Computed values

tetragonal Cu₂O₅S₂Sc₂Sr₃ [I4/mmm] by AM05 -> theoretical energy band gap 1.87 eV; vs expt.: band gap = 3.3 eV (polycrystal, 295 K, diffuse reflectance)
smithsonite (ZnCO3) [R-3c] by hybrid DFT (HSE06) -> theoretical energy band gap 5.78 eV
fangite (AsS₄Tl₃) by B3LYP (remark: it relaxed far from the starting structure) -> theoretical energy band gap 3.34 eV; vs expt.: band gap = 1.8 eV
layered CoLiO₂, structure optimized with r2SCAN+U by HLE17 -> theoretical energy band gap 1.91 eV
orthorhombic AlO₃Y by HSEsol -> theoretical energy band gap 7.42 eV
cubic BaO₃Ti by r2SCAN+D4 -> theoretical energy band gap 2.19 eV; vs expt.: band gap = 3.41 eV (thermal gap from high-temperature equilibrium conductivity (above 600 C), conductivity minimum vs PO2)
seligmannite AsCuPbS₃ by rVV10 -> theoretical energy band gap 0.68 eV; vs expt.: band gap = 1.33 eV (295 K)
Nd4InSbS9 [P43212] by HSE06+D3 (remark: 4f levels left out) -> theoretical energy band gap 3.03 eV; vs expt.: Nd4InSbS9 (tetragonal): band gap = 2.12 eV